β-AuSe (C2/m): calculated and measured properties

Band gap: measured: 0.7 eV (β, bulk) | calculated: DFT-PBE 0.00 eV; rev-vdW-DF2 0.00 eV; r2SCAN-L 0.00 eV; DFT-PBEsol 0.00 eV; r2SCAN+rVV10 0.00 eV; rVV10 0.00 eV; DFT-HSE06 0.14 eV; DFT-r2SCAN 0.00 eV; r2SCAN+D3(BJ) 0.00 eV; optB88-vdW 0.00 eV; DFT (LDA) 0.00 eV; optB86b-vdW 0.00 eV
Formation energy: measured: -8.36 kJ/mol, or -0.0433 eV per atom (formation enthalpy, with 3–5% of the gold replaced by silver, at 298 K, by solid-state galvanic cells); -1.9 kcal/mol, or -0.0412 eV/atom (formation enthalpy, α, 298 K); -7.9 kJ/mol, or -0.0409 eV/atom (formation enthalpy, monoclinic, 298 K) | calculated: DFT-r2SCAN -0.093 eV/atom; r2SCAN+rVV10 -0.088 eV/atom; optB86b-vdW -0.049 eV/atom; rev-vdW-DF2 -0.059 eV/atom
Volume: measured: 23.02 Å³/atom (diffraction) | calculated: DFT-PBEsol 22.16 Å³/atom; r2SCAN+rVV10 23.43 Å³/atom; PET-OMAD-S (machine-learned potential) 22.29 Å³/atom; HSE06+D3(BJ) 22.22 Å³/atom; DFT-r2SCAN 23.76 Å³/atom; optB86b-vdW 23.16 Å³/atom; r2SCAN+D3(BJ) 23.54 Å³/atom; optB88-vdW 23.73 Å³/atom; rev-vdW-DF2 23.31 Å³/atom; r2SCAN+D3(BJ)-ATM+SOC 23.94 Å³/atom; rVV10 24.33 Å³/atom